First-principles data

## Fe3Ca2O5 in C2/m, no. 12
PBE+U results
volume: 12.4 Å³/atom

## Cu2Ru3 in P-3m1, no. 164
MACE-MPA-0 (machine-learned potential) results
volume: 14.4 Å³/atom

## phenacite-type germanium nitride, relaxed from P63
SevenNet-0 (machine-learned potential) results
volume: 12.7 Å³/atom

## GeSeO4 in P2/m, no. 10, P = 7.5 GPa
DFT (PBEsol) results
volume: 10.3 Å³/atom

## Ag3W in I4/mmm, no. 139
DFT (PBE) results
volume: 17.0 Å³/atom

## CuI (copper(I) iodide) in P3m1, no. 156, -1% (0001) biaxial strain
PBE+D3(BJ) results
volume: 25.4 Å³/atom
lab value: unstrained CuI (F-43m): volume 27.74 Å³/atom (diffraction)

## TiHfSrBaO6 in Pmm2, no. 25
TPSS results
volume: 13.5 Å³/atom

## Fe (iron) in Fm-3m, no. 225
DFT (PBE) results
remark: doubtful
volume: 10.3 Å³/atom
lab value: volume 11.58 Å³/atom (diffraction)

## Ga3PAs2 in Cc, no. 9
GFN1-xTB (tight binding) results
volume: 23.5 Å³/atom

## gamma-magnesium hydride in Pbcn, no. 60
DFT (PBEsol) results
volume: 9.8 Å³/atom
lab value: MgH2 (P42/mnm): volume 10.27 Å³/atom (diffraction)

## S in P3221, -0.75% biaxial strain in the (0001) plane
r2SCAN+D4 results
volume: 23.8 Å³/atom
lab value: unstrained S (Fddd): volume 25.78 Å³/atom (diffraction)

## PbSiC2 in R3m, no. 160
DFT (PBE) results
volume: 14.4 Å³/atom